As measured, Sr(NO3)2 (Pa-3) has a shear modulus of 13.8 GPa (298 K, Hill average of single-crystal elastic constants) and a Young's modulus of 30.9 GPa (293 K, Hill average of single-crystal elastic constants). We ran r2SCAN+rVV10 on monoclinic Sr(NO3)2 (space group P21/c) and found that its shear modulus μ is 11 GPa and its elastic modulus (E) is 30 GPa.

We ran r2SCAN on tetragonal Na6WN4 (space group P42/nmc) and found that its K0 is 59 GPa.

When trigonal Y2BiN (space group P3121) is calculated with a learned potential, on a structure that the potential relaxed and DFT didn't, the V_MLIP (MLIP-relaxed geometry, not DFT-relaxed) is 25.95 Å³/atom, the formation energy from a machine-learning potential on its own relaxed structure without DFT relaxation is -1.290 eV atom⁻¹ and the machine-learned force field energy above the hull of competing phases (MLFF-optimised geometry, not optimised by DFT) is 212 meV/atom.

Measurements on Bi2Te3 (Sb2Te3 type) find a band gap of 0.13 eV (single crystal, 290 K, indirect, nearly intrinsic crystal, optical transmission). We ran HSE06 on trigonal Bi2Te3 (space group P-31c) and found that its calculated band gap Eg is 1.13 eV.

We ran r2SCAN+rVV10 on TaNbO4F2 (space group Pmmn) and found that its density ρ is 5.24 g/cm^3 and its atomization energy per atom is 6.71 eV atom⁻¹.

We ran HSE06 on trigonal Ca7BeV4O12 (space group P3m1) and found that its density ρ is 3.94 g/cm^3 and its energy above the convex hull of competing phases is 104 meV/atom.

When the (100) surface of BiPdTe (space group P213) is calculated with r2SCAN, the electron work function is 4.50 eV.

When a (010) slab of monoclinic Li2Mg2Hg3Al2S9 (space group Cm) is calculated with r2SCAN+rVV10, the surface energy γ is 0.57 J/m2.

When hexagonal Mg2PtGa (space group P63/mmc) is calculated with RPA on RPBE's orbitals, for r2SCAN's lowest face, the γ_RPA is 1.00 J/m2.

When tetragonal RbNa2Th6Mg8P8N6H (space group I4/mmm) is calculated with r2SCAN, the net magnetic moment μ is 0.00 μ_B/atom.

Experimentally, Gd2O3 (Ia-3) has a density of 7.65 g/cm³ (cubic, theoretical density). When cubic Gd2O3 (space group Ia-3) is calculated with r2SCAN, the density ρ is 7.64 g/cm^3, the energy above the convex hull of competing phases is -473 meV/atom and the atomization energy per atom is 7.03 eV atom⁻¹.

We ran r2SCAN+rVV10 on rhombohedral Pd2Ta5Mo2N6 (space group R3m) and found that its net magnetic moment μ is 0.00 μ_B/atom.

We ran PBEsol on rhombohedral Y2C (space group R-3m) and found that its shear modulus μ is 32 GPa and its elastic modulus (E) is 83 GPa.

We ran r2SCAN on a (111) slab of monoclinic La2SnO (space group C2/c) (remark: perhaps lowered by a distortion) and found that its surface energy γ is 0.60 J/m2.

We ran r2SCAN+rVV10 on monoclinic Bi2Se3 (space group P21/m) and found that its net magnetic moment μ is 0.00 μ_B/atom.

We ran r2SCAN on a dilute O impurity in orthorhombic HfTiN (space group Cmmm) and found that its enthalpy of solution of O substituting for N is -5.34 eV, its enthalpy of solution of O substituting for N at the solubility limit is 0.31 eV and its volume change per O atom substituting for N is -0.2 Å^3.

We ran r2SCAN on trigonal BaTi15C12O6 (space group P-31m) and found that its net magnetic moment μ is 0.00 μ_B/atom.

When orthorhombic GaTeCl (space group Pnnm) is calculated with r2SCAN, the K0 is 16 GPa.

When monoclinic Be2SnSiAs4 (space group Pc) is calculated with r2SCAN+rVV10, the net magnetic moment μ is 0.00 μ_B/atom.

We ran HSE06 with spin-orbit coupling where it matters, at 300 K on orthorhombic InPO4 (space group Pnma) (carriers: electrons) and found that its conduction-band DOS effective mass from HSE06 is 0.46 m_e.

When rhombohedral Mg6B14O26(SO4) (space group R3) is calculated with r2SCAN, the formation energy is -2.59 eV atom⁻¹.

When cubic MgS (space group F-43m) (face: (0 0 1)) is calculated with r2SCAN+rVV10, the surface energy of the most stable (001) termination is 1.21 J/m2.

When cubic Th4Ge3Bi (space group Pm-3m) is calculated with r2SCAN+rVV10, the density ρ is 9.51 g/cm^3, the atomization energy per atom is 5.85 eV atom⁻¹ and the density of states at the Fermi energy is 0.36 per eV per atom.

When LaNiAl (space group Pnma) is calculated with r2SCAN, the shear modulus μ is 31 GPa and the elastic modulus (E) is 82 GPa.

When triclinic RbY3In2Se6 (space group P-1) is calculated with r2SCAN+rVV10, the formation energy is -1.68 eV atom⁻¹.

When orthorhombic NaHgCl3 (space group Pnma) is calculated with r2SCAN+rVV10, the density ρ is 4.24 g/cm^3, the energy above the convex hull of competing phases is 46 meV/atom and the atomization energy per atom is 2.48 eV atom⁻¹.

We ran DD-r2SCANH with r2SCAN's spin-orbit coupling on orthorhombic NaSr3SiS3 (space group Pban) and found that its calculated band gap Eg is 2.12 eV.

When Ta4WC4 (space group I4/m) is calculated with r2SCAN, the density ρ is 14.88 g/cm^3, the energy above the convex hull of competing phases is 27 meV/atom, the atomization energy per atom is 8.39 eV atom⁻¹ and the density of states at the Fermi energy is 0.23 per eV per atom.

When cubic Zr3WN6 (space group Ia-3) is calculated with r2SCAN, the density ρ is 7.21 g/cm^3 and the atomization energy per atom is 6.77 eV atom⁻¹.

In experiments on AlBO3 (R-3c), the volume is 7.91 Å³/atom (diffraction). We ran r2SCAN on AlBO3 (space group C2/c) and found that its average volume per atom is 7.5 Å³/atom.

When monoclinic Na7EuBe8SiO4(AsO4)7 (space group C2) is calculated with HSE06, the calculated band gap Eg is 2.21 eV.

We ran r2SCAN on Tl2ZrO3 (space group Cmcm) and found that its formation energy is -2.16 eV atom⁻¹.